At the r²SCAN level, intermetallic NaZn2 in P6/mmm shows a cell volume per atom of 18.5 Å³/atom. At the PBEsol level, Au in Im-3m (remark: doubtful) shows a cell volume per atom of 17.0 Å³/atom. As measured, Au (Fm-3m) has a volume of 16.96 Å³/atom (diffraction).